Computed values

At the hybrid DFT (HSE06) level, In at the Ta position (12-fold site) in tetragonal Ta3B2 (space group P4/mbm, tetragonal) (1 in 18) shows a density of states N(E) averaged over approximately E_F ± 0.4 eV of 0.230 states/eV per atom.
According to SOGGA, a neutral vacant Ge site in orthorhombic Hf3Co4Ge2Si2 (space group Immm, orthorhombic) (33-atom cell) has a density of states N(E) averaged over approximately E_F ± 0.4 eV of 0.699 states/eV per atom.
At the hybrid DFT (HSE06) level, a two-dimensional structure of tetragonal Ag2WSe4 (space group I-42m, tetragonal) (1 layer) shows a calculated direct gap E_g,dir of 2.060 eV and a direction-averaged hole mass m_h (harmonic mean) of 0.441 m_0.
According to hybrid DFT (HSE06), a neutral vacant C site in trigonal Nb4V2CN5 (space group P3m1, trigonal) (48-atom cell) has a density of states N(E) averaged over approximately E_F ± 0.4 eV of 0.238 states/eV per atom.
According to HISS, the cubic Mg2Sc6N(111) surface (space group Fm-3m, cubic) (20.9 Å film) has a density of states N(E) averaged over approximately E_F ± 0.2 eV of 0.591 states/eV per atom.
According to DFT (r2SCAN), a neutral vacant Cl site (2-fold site) in monoclinic KAgCl3 (space group C2/c, monoclinic) (30-atom cell, from the pure elements) (remark: doubtful) has a formation enthalpy of 1.13 eV.
At the DFT (r2SCAN) level, the monoclinic AgInZrTe3(010) surface (space group P2_1/m, monoclinic) (6.1 Å film) shows a workfunction of 4.88 eV.
According to optPBE-vdW, cubic Fe3Ge (space group Fm-3m, cubic) has a density of states N(E) averaged over approximately E_F ± 0.4 eV of 0.906 states/eV per atom, a spin polarisation of the electronic states near the Fermi level of 2.92 % and a largest single-site spin moment (m_max) of 2.503 Bohr magnetons. Measurements on Fe3Ge (Pm-3m) find an ordered moment of 2.2 μB (for Fe, magnetization and Mossbauer spectroscopy).
At the DFT (r2SCAN) level, a neutral vacant Sc site in tetragonal ScRh2Si (space group I4/mmm, tetragonal) (32-atom cell, from the pure elements) shows a formation enthalpy of 2.79 eV.
According to PET-OMAD-S+D3(BJ) (machine-learned potential), tetragonal ordered Hg0.4Zn0.6Te (space group I-4m2, tetragonal) (remark: without LO-TO splitting) has a maximum zone-center phonon frequency (no LO-TO splitting) of 199 cm^-1.
According to DFT (PBEsol), Zn at the Ta position in fergusonite LuTaO4 (space group C2/c, monoclinic) (1 in 4) has a total magnetic moment per cell of 3 Bohr magnetons and a largest single-site spin moment (m_max) of 0.613 Bohr magnetons.
At the DFT (PBEsol) level, the (110) surface of W5As4 (space group I4/m) (13.6 Å film) shows a specific surface energy of 1.19 J m-2.
According to hybrid DFT (HSE06), a neutral O interstitial in CoNi2Cu5 (space group Pm) (32-atom cell) has a density of states N(E) averaged over approximately E_F ± 0.4 eV of 0.231 states/eV per atom, a spin polarisation of the electronic states near the Fermi level of -11.59 %, a total magnetic moment per cell of 14.74 Bohr magnetons and a largest single-site spin moment (m_max) of 2.165 Bohr magnetons.
At the hybrid DFT (HSE06) level, the orthorhombic CaLa2Zn(001) surface (space group Immm, orthorhombic) (6.1 Å film) shows a calculated band gap E_g of 0.00 eV.
At the PET-MAD-S 1.6 (machine-learned potential) level, trigonal CaPb2Te3 (space group P-3m1, trigonal) shows a lowest optical phonon frequency at Γ (imaginary shown as negative) of 42.53 cm^-1.
According to DFT (PBEsol), a neutral vacant Ga site (next to 4 Au and 8 Rh) in tetragonal FeRh4AuGa2 (space group P4/mmm, tetragonal) (32-atom cell, from the pure elements) has a formation enthalpy of 3.24 eV.